| Crystal | Symmetry | Case | Theory | Remark | Result | expt. |
|---|---|---|---|---|---|---|
| Y2ScInN4 | P4/mmm | biaxially strained by -1.5% in the (001) plane | M06-2X | - | calculated lowest direct bandgap 4.334 eV | - |
| LiRuF6 | R-3 | - | GGA-PBEsol | without LO-TO splitting | highest phonon wavenumber at q = 0 (without LO–TO splitting) 654 cm⁻¹ | - |
| PbFCl-type SrFI | - | at the lattice parameters of BaFI | r²SCAN | - | calculated lowest direct bandgap 4.721 eV | - |
| CdPbSe2 | P4/mmm | - | SevenNet-0 (machine-learned potential) | - | elastic modulus C44 17.28 GPa; ν_VRH 0.299; polycrystalline longitudinal sound velocity 3.368 km s⁻¹; polycrystalline shear wave velocity 1.802 km s⁻¹; θ_D from elastic constants 199.7 K | - |
| Mg2RuGa3 | R-3m | biaxially strained by -2% in the (0001) plane | r2SCAN+D3(BJ)+SOC | - | D(E) averaged from about 0.2 eV below to about 0.2 eV above E_F 0.339 states/eV per atom; E_strained − E_unstrained 8.285 meV/atom; average in-plane stress (σ_xx + σ_yy)/2 (tensile > 0) -4.350 GPa | - |
| Rb2LiZrOF5 | I4mm | - | optPBE-vdW | doubtful | electron band mass 7.77 m_e | - |
| α-Pt2Si | - | under uniaxial strain of +2% in the [001] direction | HSE | - | atomic volume 15.5 Å^3/atom | unstrained Pt2Si (I4/mmm): volume = 15.49 Å³/atom (diffraction) |
| SrYPt2Zn2 | P-3m1 | - | BEEF-vdW | - | calculated E_g 0.00 eV | - |